DFT results

When SnGeTe2 [Cm] is calculated with LDA, the minimum first-shell distance around Te is 2.826 angstrom and the distance from tellurium to the furthest atom in its first coordination sphere is 3.242 angstrom.
We ran LDA on β-quartz SiO2 and found that its atomic volume is 13.4 A^3/atom. When it is measured, the volume is 13.23 Å³/atom (diffraction).
We ran PBE+D3(BJ) on SnBeS2 [Cm] (remark: without LO-TO splitting) and found that its highest optical phonon frequency at Γ is 562 cm⁻¹.
When anatase HfO2 is calculated with PET-MAD-S 1.6 (machine-learned potential), the bulk modulus B is 183 GPa. Measurements on HfO2 (PbCl2 type, Pnma) find a bulk modulus of 340 GPa.
We ran GLLB-SC on In2AlN3 [Cmc21] (-2.4% biaxial strain in the (100) plane) and found that its electron effective mass m* is 0.17 m0.
We ran PBE+D3(BJ) on In6Ga6TeS2Se9 [P31m] (+3.6% biaxial strain in the (0001) plane) and found that its lattice strain Δd/d0 of the (0001) planes is -2.543 %.
When L12 TiCo3 [Pm-3m] is calculated with rSCAN (remark: doubtful), the magnetic moment is 0.69 μB per atom.
We ran r²SCAN on half-Heusler ScNiSb and found that its Hill shear modulus is 74.33 GPa, its aggregate Young's modulus Y (VRH) is 182.9 GPa, its second-order elastic constant C11 is 218.5 GPa, its second-order elastic constant C12 is 60.38 GPa and its second-order elastic constant C44 is 71.32 GPa.
When Hf4TiC2N3 [R3m] (+1.5% uniaxial strain along [0001]) is calculated with r²SCAN, the mean lateral strain ε_lat is -0.301 %.
When Sr2RuNbO6 [P4/mmm] (at 1.5 GPa) is calculated with GGA-PBEsol, the lattice parameter along the a axis is 5.577 angstrom, the cell length c is 3.963 angstrom, the ρ_calc is 6.266 g/cm³, the average nearest-neighbor distance ⟨dNN⟩ is 2.127 angstrom, the minimum first-shell distance around Sr is 2.789 angstrom and the distance from strontium to the furthest atom in its first coordination sphere is 2.796 angstrom.
When B4SbP3 [P-43m] (+3% biaxial strain in the (110) plane) is calculated with PET-OMat-S (machine-learned potential), the atomic volume is 13.9 A^3/atom.
We ran PBE0 on GeC [P63/mmc] (at 1.5 GPa) and found that its theoretical direct gap Eg,dir is 1.603 eV.
When Pb4Fe6O13 [Fmm2] is calculated with PBE+U, the atomic volume is 18.7 A^3/atom.
We ran SevenNet-0 (machine-learned potential) on NdSb [I4/mmm] (+4.5% shear strain between [100] and [001]) and found that its energy relative to the unstrained structure is 2.490 meV/atom and its shearing stress is 0.556 GPa.
We ran PW91 on Co2PI [P-6m2] (on the lattice of Fe2PI) and found that its magnetic moment is 0.42 μB per atom.
When a 2D sheet of InSe is calculated with r2SCAN+SOC, the CBM depth below vacuum is 4.26 eV.
We ran GGA-PBEsol on thortveitite-type In2Ge2O7 [C2/m] (+1% uniaxial strain along [010]) and found that its minimum optical phonon frequency ω_min at the Γ point (imaginary modes negative) is -57.03 cm⁻¹, its orientationally averaged electronic relative permittivity εr,∞ is 3.943 and its directionally averaged long-wavelength refractive index is 1.986.
We ran MEAM (force field) on CoCu3 [Pmmm] (+3% biaxial strain in the (001) plane, other dimensions held) and found that its energy relative to the unstrained structure is 22.15 meV/atom and its avg. in-plane stress (+ = tension) is 9.253 GPa.
When Ti4AlC2Bi [P-6m2] is calculated with PET-MAD-S 1.6 (machine-learned potential), the atomic volume is 15.0 A^3/atom.
When VSnS2Se2 [P3m1] is calculated with LDA, the atomic volume is 20.5 A^3/atom.
We ran GGA-PBE on MnV2O6 [C2/m] and found that its magnetic moment is 0.56 μB per atom.
When wurtzite BAs is calculated with revTPSS, the E_f is 0.00 eV atom⁻¹.
We ran GGA-PBE on Cu3AsSe4 [I-42m] and found that its atomic volume is 22.2 A^3/atom.
We ran LDA on ZrPI [P3m1] and found that its E_f is -1.02 eV atom⁻¹.